Calculated properties

Calculations on Hf₄Se₅Te₃ (Pm) with r2SCAN+rVV10 (remark: doubtful: it includes the strain energy of another functional's geometry) yield an E_f of -1.33 eV atom⁻¹. Calculations on Zn₃Cd₃Sn₅GeAs₁₂ (P1) with r²SCAN yield an alloy formation enthalpy from the P1 parent compounds ZnCdGe₂As₄ and ZnCdSn₂As₄ of 4.405 meV atom⁻¹. Calculations on a neutral Sn-on-As antisite in AuSnAs (P1) (36-atom cell, from the pure elements) with r²SCAN yield an energy of formation of 0.50 eV. Calculations on neutral interstitial copper in CuGa₄Al (I4/mcm) (supercell of 24 atoms) with BEEF-vdW yield an electronic density of states near the Fermi level (within about 0.4 eV) of 0.322 states/eV per atom. With SG4, we obtain for Ga₅Al₂As₇ (Imm2) a computed widest DOS gap near the Fermi level E_F of 0.850 eV and a computed E_gap (HOMO-LUMO) of 0.850 eV. Calculations on an antimony substitutional on selenium (site 4 of 6) in a sheet of Hf₄ZrS₄Se₆ (with 16.7% antimony) with HSE06 yield a computed E_gap (HOMO-LUMO) of 0.000 eV. With r²SCAN, we obtain for beta-WB (Cmcm) a unit cell dimension a of 3.161 Å, a cell parameter along the b axis of 8.454 Å and a c lattice constant of 3.097 Å. Experimentally, it has a = 3.135, b = 8.454, c = 3.066 Å (on the paper's own axes). With PBEsol, we obtain for Ti₃TaCoAl₅ (P4mm) a unit cell dimension a of 2.799 Å and a c lattice constant of 19.11 Å.